GGA-PBE gives a free-standing 2D crystal of SnBrI (remark: doubtful) a valence band maximum below the vacuum level of 6.43 eV.
PET-OMat-S (machine-learned potential) predicts that Mg2CdZn5Te8 (space group R3m) (remark: without LO-TO splitting) has a maximum zone-center phonon frequency (no LO-TO splitting) of 273 cm⁻¹.
DFT-LDA gives tetragonal Ge (space group I4/mmm) a V/N of 23.6 Å^3/atom. Experimentally, Ge (Fd-3m) has a volume of 22.63 Å³/atom (298 K, diffraction).
PET-OMat-S (machine-learned potential) gives rhombohedral magnesium zinc oxide MgZnO2 (space group R-3m) (lattice parameters set to MgMnO2 values) (remark: without LO-TO splitting) a maximum zone-center phonon frequency (no LO-TO splitting) of 483 cm⁻¹.